Calculated properties

Q: What does PBE+U give for Eu₄SrSe₅ (C2/m, no. 12)?
A: The a-axis lattice constant is 14.67 angstrom, the unit-cell edge length b is 4.424 angstrom, the unit-cell parameter c is 10.83 angstrom and the conventional unit cell angle β is 119.5 degrees.

Q: What does DFT-PBE give for HfNbTi₂O₈ (Pmmm, no. 47) (+2% isotropic strain within the (100) plane) (remark: doubtful)?
A: The near-Fermi-level density of states (DOS, window half-width ≈ 0.4 eV) is 0.309 states/eV per atom and the spin polarisation near the Fermi level is 18.81 %.

Experiment gives Sn3N4 (Fd-3m) a band gap of 1.6 eV (powder, soft X-ray absorption and emission spectroscopy).
Q: What does DFT-PBEsol give for spinel Sn3N4 (Fd-3m)?
A: The computed energy band gap is 0.54 eV.

Q: What does DFT-r2SCAN give for LaScSi₂O₇ (C2, no. 5) (+1.6% isotropic strain within the (010) plane)?
A: The electron effective mass is 2.20 m₀.

Task: estimate the PET-OMat-S (machine-learned potential) result for spinel MgIn₂Se₄.
Answer: formation energy per atom -0.71 eV atom⁻¹

Task: estimate the optB88-vdW result for AuCdSn₂ (P6̄m2, no. 187) (under uniaxial strain of -1.2% in the [112̄0] direction).
Answer: near-Fermi-level density of states (DOS, window half-width ≈ 0.2 eV) 0.477 states/eV per atom

Q: What does DFT-PBEsol give for W₂TeO₉ (P4/mmm, no. 123) (+2% isotropic strain within the (001) plane)?
A: The near-Fermi-level density of states (DOS, window half-width ≈ 0.4 eV) is 0.259 states/eV per atom, the strain-induced change in total energy is 18.94 meV per atom and the ⟨σ_∥⟩ (tension positive) is 10.68 GPa.

Measurements on InSe (phase not stated) find a density of 5.55 g/cm³.
Q: What does DFT-PBE give for rocksalt InSe?
A: The a-axis lattice constant is 5.923 angstrom, the ρ is 6.194 g/cc and the mean distance to the closest neighbouring atom is 2.962 angstrom.

Task: estimate the DFT-PBEsol result for HfVS4 (Pc).
Answer: ⟨d⟩ from the V site to its 7 NNs 2.446 angstrom

Task: estimate the DFT (LDA) result for AuBiSbCl (R3m, no. 160) (under an applied pressure of 1 GPa).
Answer: electron effective mass 0.25 m₀

Task: estimate the PET-OMAD-S+D3(BJ) (machine-learned potential) result for tetragonal NaTaO3 (P4/mbm).
Answer: K_0 149 GPa

Task: estimate the DFT (LDA) result for NbW₂MoS₈ (Pmm2, no. 25) (ε_biax = +3% in the (010) plane, all other strains zero).
Answer: computed energy band gap 0.00 eV